Computed values

Q: What does r2SCAN give for an O atom (bonded to 1 In, 1 Ga and 1 Zn; 4.00 Å from the defect) at interstitial H (charge +1; as a hydroxyl; nearest metals In at 2.6 Å, Zn at 2.6 Å, In at 2.6 Å, In at 2.6 Å and In at 2.7 Å) in amorphous In-Ga-Zn oxide (In:Ga:Zn = 5:1:3) (remark: not checked against measurements; a learned potential made the glass; without the cell's charged background, about 0.2 eV higher per unit of positive charge; with the core hole its sign may differ)?
A: The initial-state chemical shift of the O 1s binding energy from its mean in the defect-free film is -0.04 eV and the O 1s BE shift (initial state only, same atom, defective minus pristine) is -0.06 eV.

Task: estimate the RPBE on rescaled r2SCAN geometries result for OsAl in Pm-3m.
Answer: formation energy per atom -0.39 eV/atom
In experiments on it, the formation enthalpy is -77 kJ/mol (powder, direct synthesis calorimetry).

Task: estimate the r2SCAN result for a Ga atom (bonded to 4 O; 3.22 Å from the defect) at an O vacancy (charge 0; the missing O was bonded to 2 Ga and 1 Zn; nearest metals Ga at 1.5 Å, Ga at 1.8 Å, Ga at 3.2 Å, Zn at 3.3 Å and Zn at 3.4 Å) in amorphous InGaZnO_x (In/Ga/Zn molar ratio 1/1/2) (remark: such values missed their lab check; a learned potential made the glass; includes a lasting rearrangement of the glass; the sign means little, as η is near 1).
Answer: ⁷¹Ga NMR quadrupolar coupling parameter C_Q 14.3 MHz and quadrupolar asymmetry parameter η_Q 0.93

Task: estimate the optB88-vdW//rev-vdW-DF2 result for the H-transfer step from adsorbed SiH(CH3)3 to the Cu(111) surface, SiH(CH3)3* → Si(CH3)3* + H* (remark: the same calculation in rev-vdW-DF2 missed its lab check).
Answer: forward barrier E_a,fwd, referenced to the adsorbed reactant 0.35 eV and E_a,app (from the gas-phase reactant) -0.28 eV

Q: What does scalar-relativistic CCSD(T) give for an isolated pair of neutral Xe and Bi atoms (lowest electronic state found, head-on collision, by centre-of-mass energy) (remark: not checked against measurements)?
A: The minimum internuclear distance at a collision energy of 300 eV is 1.072 angstrom.

Task: estimate the transition-state theory on optB88-vdW//r2SCAN+rVV10 (no better than guessing on published processes) result for the initial uptake of MoCl5 after the inhibitor 2,2,6,6-tetramethyl-3,5-heptanedione (enol) (100 Pa; a layer with a one-molecule gap in each cell wherever it stays) on pristine W(110) compared with an amorphous Si3N4 surface carrying 4.3 NH2 and 4.3 NH groups per nm² (precursor at 10 Pa) (remark: r2SCAN+rVV10 missed its lab check on sticking probabilities; first steps on ideal surfaces, not a film's selectivity; one patch of a glass that a learned potential made; the slab has a lower form; this approach missed its lab check on selectivity; uptake on Si3N4 may be too high; uptake on W(110) may be too high).
Answer: log10 of the relative uptake rate on W(110) versus Si3N4 at 250 °C 0.0, log10 of the relative uptake rate on W(110) versus Si3N4 at 400 °C 0.0 and log10 of the relative uptake rate on W(110) versus Si3N4 at 550 °C 0.2

Q: What does optB86b-vdW on r2SCAN geometries give for molybdenum impurity atoms dissolved in zirconium diboride (ZrB2) in P6/mmm (rich limits set by the pure elements or spontaneous vacancies, ignoring other compounds) (remark: not checked against measurements; may not be converged with the cell's size; this route is in doubt)?
A: The Q_int (equilibrium, Zr-rich, from the most stable site) is 11.16 eV and the Q_int (equilibrium, B-rich, from the most stable site) is 14.32 eV.

Task: estimate the r2SCAN+rVV10 result for the reaction Si-O + H2O → Si-OH + H-O of one molecule with one Si-O bond in amorphous phase of Al2SiO5 (at one 1.61 Å bond picked as typical, with the attacked Si bonded to 4 O, and the leaving O to 2 Si at an angle of 144° to the bond) (remark: this method missed its lab check on reaction energies; a learned potential made the glass; the search is unsure in glasses with a metal).
Answer: ΔG_r (T = 25 °C, p_i = 1 bar for every gas) 0.84 eV, ΔG_r (T = 400 °C, p_i = 1 bar for every gas) 1.46 eV and ΔG_r (T = 900 °C, p_i = 1 bar for every gas) 2.25 eV

Q: What does rev-vdW-DF2//r2SCAN+rVV10 give for tetrakis(dimethylamido)hafnium adsorbed on a full inhibitor layer of trimethoxy(propyl)silane (bound by Si(nPr)(OMe)3 → SiC5H13O2* + CH2O* + ½ H2; 2.0 per nm²), less one molecule per cell, on clean (110) surface of tungsten (1.48 nm² cell) (remark: not checked against measurements; the reference layer relaxed to a lower form)?
A: The energy of molecular adsorption, with negative values meaning bound is -1.56 eV.

Task: estimate the transition-state theory on HSE06-D3(BJ)//r2SCAN+rVV10 result for tricarbonyl(trimethylenemethane)ruthenium adsorbed on α-cristobalite SiO2(101) with 4.9 Cl per nm² (1.63 nm² cell, gas at 10 Pa) (remark: not checked against measurements).
Answer: base-10 logarithm of the equilibrium fractional coverage of the intact adsorbate at 250 °C, without reactions -9.3

Task: estimate the r2SCAN+rVV10//rev-vdW-DF2 result for the reaction Rh(cod)(Cp)* → Rh(cyclo[CH2CH2CHCHCH2CHCHCH])(Cp)* + H* on Rh(111) precovered with 1.3 (Cp) per nm² (1.57 nm² cell, cod: 1,5-cyclooctadiene) (remark: the same calculation in rev-vdW-DF2 missed its lab check on clean surfaces' barriers; any barrier to entering the layer is left out; the slab's lower magnetic state isn't used).
Answer: E_a,app (from the gas-phase reactant) -0.80 eV

Task: estimate the HSE06 ΔSCF on r2SCAN geometries result for a Zn atom (neighbours O at 1.97, 2.01 and 2.02 Å; H at 1.62 Å; nearest metal Zn at 2.82 Å; 1.62 Å from the defect) at an O vacancy holding two H (charge 0; as two H on metals; the missing O was bonded to 1 In and 3 Zn; nearest metals Zn at 1.9 Å, Zn at 2.1 Å, Zn at 2.3 Å, In at 2.6 Å and Zn at 3.1 Å) in amorphous In-Ga-Zn oxide (In:Ga:Zn = 1:1:4) (remark: not checked against measurements; a learned potential made the glass).
Answer: Zn 2p core-level binding energy shift relative to the Zn average in the defect-free film 0.39 eV

Q: What does r2SCAN give for the Σ11 (441)/(-2-25)[1-10] asymmetric tilt grain boundary in fcc Al (remark: a lower structure may exist)?
A: The shortest Al-Al contact is 2.59 angstrom.

Task: estimate the r2SCAN+rVV10 result for the reaction O-[C4H12NSi]* + HfCp2Cl2 → O-Hf(C5H5)2Cl* + [C4H12NSi]Cl (HfCp2Cl2 = dichlorobis(cyclopentadienyl)hafnium) at a full inhibitor layer of bis(dimethylamino)dimethylsilane (bound by SiMe2(NMe2)2 + H* → SiC4H12N* + C2H7N; 1.7 per nm²), less one molecule per cell, on amorphous HfO2 film surface with an areal OH density of 6.7/nm² (1.19 nm² cell) (remark: not checked against measurements; one patch of a glass that a learned potential made).
Answer: reaction energy from the separated reactants to the adsorbed products 0.83 eV and net reaction energy with reactants and products at infinite separation 0.75 eV

Task: estimate the scalar-relativistic r2SCAN result for an isolated pair of neutral Ne and Co atoms (lowest electronic state found).
Answer: ε_HOMO(R = 0.15 Å) -7.32 eV, ε_HOMO(R = 0.2 Å) -7.32 eV, ε_HOMO(R = 0.25 Å) -6.69 eV, ε_HOMO(R = 0.3 Å) -5.90 eV, ε_HOMO(R = 0.35 Å) -5.61 eV and ε_HOMO(R = 0.4 Å) -5.85 eV

Q: What does HSE06 on r2SCAN+rVV10 geometries give for polar orthorhombic (Pca21) Hf0.5Zr0.5O2 with Ca on 3.12% of the cation sites and compensating vacancies on 1.56% of the O sites ((001) film at +1% biaxial strain, one quasi-random Zr16Hf15CaO63 cell, uniform polarization reversal through the tetragonal structure) (remark: not checked against measurements; the tetragonal structure is no minimum here, so the path may pass by others)?
A: The switching barrier E_b is 45.7 meV per formula unit.